First-principles data

When Ti9W2O24 (C2) is calculated with r²SCAN+rVV10, the bulk modulus is 129 GPa. We ran r²SCAN on YAl(BO3)2 (R-3) and found that its formation energy is -3.16 eV per atom. When Sr21B6N20 (P2) is calculated with r²SCAN, the bulk modulus is 62 GPa. When Ti4C3N (Pm-3m) (wavelength: 633, thickness: 10) is calculated with r²SCAN, for the best-conducting or the mean polarisation (remark: above a zero of ε1 at 1.25 eV that is too damped to count), the energy of the lowest plasmon for the best-conducting or the mean polarisation is 12.13 eV. When Na2MgSnS4 (P2/m) is calculated with derived from HSE06, and from the study of doping limits (r²SCAN+rVV10, against HSE06's band edges), the span between the two doping limits is 1.35 eV. When the GaAlN2(10-10) surface (P3m1) is calculated with r²SCAN, the surface energy is 2.12 J/m². When Ti3Ni2Pt6Cu (P4/mmm) is calculated with r²SCAN (remark: the magnetic order is undecided), the magnetic moment is 0.05 μB per atom. When CaPd2O5 (Cmcm) is calculated with r²SCAN, the volume is 11.6 Å³ per atom. We ran r²SCAN+rVV10 on a (010) slab of BeF2 (beryllium fluoride) (P-1) and found that its ionization energy is 8.68 eV. When CaSn2Te3 (P4/mmm) is calculated with r²SCAN, the theoretical band gap is 0.36 eV. When GeSe (germanium selenide) (R3m) is calculated with HSE06+D3, the theoretical least direct gap is 0.87 eV, the theoretical band gap with spin-orbit coupling is 0.50 eV, the density is 5.27 g/cm³ and the energy above competing phases is 40 meV/atom. As measured, GeSe (Pnma) has a smallest direct gap of 1.15 eV (single crystal, room-temperature absorption). As measured, GeSe (orthorhombic distorted rocksalt, Pnma) has a band gap of 1.1 eV. As measured, GeSe (orthorhombic, Pnma) has a density of 5.6 g/cm³ (298 K). When WSeS (R3m) is calculated with r²SCAN, the volume is 20.3 Å³ per atom. When Ti2TaN3 (C2/m) is calculated with r²SCAN, the density is 8.92 g/cm³, the energy above competing phases is 92 meV/atom, the cohesive energy is 6.94 eV/atom and the states at Fermi level is 0.42 per eV per atom. When Bi5As11O23 (P1) is calculated with r²SCAN, the shear modulus is 16 GPa and the Young's modulus is 38 GPa. We ran r²SCAN on Fe2HfAl (Fm-3m) and found that its density is 9.19 g/cm³, its energy above competing phases is 155 meV/atom, its cohesive energy is 5.02 eV/atom and its states at Fermi level is 0.90 per eV per atom. We ran r²SCAN on TaIrB3 (Cmcm) and found that its magnetic moment is 0.00 μB per atom.